First-principles data

* Sc2AsN in P4/mmm, tetragonal: r²SCAN-L (remark: doubtful: the cell and its end members may not have kept one structure) energy of mixing from ScN and ScAs in the Fm-3m structure 558.6 meV/atom
* intermetallic Rh5Co in P4/mmm, tetragonal, at 1.5 GPa: GGA-PBEsol calculated band gap 0.00 eV
* TiVW2 in P4/mmm: GGA-PBEsol bulk modulus 227 GPa
* Cs2ZnMgI2Br4 in I4/mmm, tetragonal: GGA-PBEsol (remark: doubtful) mean electronic relative permittivity 4.384, long-wavelength refractive index (mean over directions) 2.094
* intermetallic HfPt6Ga in P4/mmm, tetragonal: rev-vdW-DF2 volume 15.7 Å³/atom
* SrAg5 in F-43m: mBEEF volume 21.2 Å³/atom; vs experiment: SrAg5 (P6/mmm): volume = 21.29 Å³/atom (diffraction)
* RbSrBiBr6 in P312: CAM-B3LYP elastic constant C33 8.59 GPa, elastic constant C44 4.40 GPa, Poisson's ratio (Hill average) 0.314, longitudinal speed of sound in a polycrystal 2.042 km/s, transverse speed of sound in a polycrystal 1.064 km/s, elastic Debye temperature 100.9 K
* IrRh2Zn in I4/mmm: r²SCAN volume 13.7 Å³/atom
* K2GeBr4 in C2/m, monoclinic, -0.5% biaxial strain parallel to (001): GGA-PBEsol lowest optical phonon at the zone centre (negative if imaginary) 14.42 cm⁻¹, mean electronic relative permittivity 4.119, long-wavelength refractive index (mean over directions) 2.030
* Rb2AuBr (rubidium gold bromide) in R-3m, rhombohedral: DFT-LDA (remark: doubtful) hole mass (harmonic mean over directions) 3.353 m_e
* Cu2As in P4/nmm: GGA-PBEsol resistivity from phonons at 300 K (in the basal plane) 11.84 μΩ cm, resistivity from phonons at 300 K (along c) 15.43 μΩ cm, electron-phonon coupling constant λ 0.426, electrons' mean free path at 300 K 8.204 nm
* InAl5AsSb5 in P3m1: TM volume 28.8 Å³/atom